With r2SCAN meta-GGA, we obtain for half-Heusler HfCoSb an a of 6.028 Å. In experiments on it, a = 6.04 Å.

With SCAN, we obtain for CaCl2-type CaBr2 (space group Pnnm) an a of 6.552 Å, a cell length b of 6.919 Å and a c of 4.318 Å. As measured, it has a = 6.584, b = 6.871, c = 4.342 Å (diffraction, on the paper's own axes).

With r2SCAN meta-GGA, we obtain for antifluorite Na2Te an a of 7.291 Å. Experiment gives it a = 7.329 Å (antifluorite).

With revTPSS, we obtain for erlichmanite (OsS2) an a of 5.628 Å. Measurements on it find a = 5.62 Å (erlichmanite, approximate value).

Calculations on C15 LaRu2 (space group Fd-3m, cubic) with GGA-PBE yield an a of 7.711 Å. When it is measured, a = 7.702 Å (cubic Laves phase, MgCu2 type).

With MS2, we obtain for SrMgSnSe4 (space group Fdd2) an a of 21.837 Å, a cell length b of 22.079 Å and a c of 13.463 Å. Measurements on SrMgSnSe4 (Fdd2) find a = 21.76, b = 21.858, c = 13.406 Å (293 K, diffraction, on the paper's own axes).

Calculations on Sc5Si3 (space group P63/mcm, hexagonal) with revPBE+D3 yield an a of 7.769 Å and a c of 5.677 Å. Measurements on Sc5Si3 (P63/mcm) find a = 7.861, c = 5.812 Å (Mn5Si3 type).

Calculations on alamosite (PbSiO3) with HSE06 hybrid DFT yield an a of 11.354 Å, a cell length b of 7.113 Å, a c of 13.101 Å and a beta of 119.86 °. When it is measured, a = 11.195, b = 7.037 Å (single crystal, single-crystal X-ray diffraction, on the paper's own axes).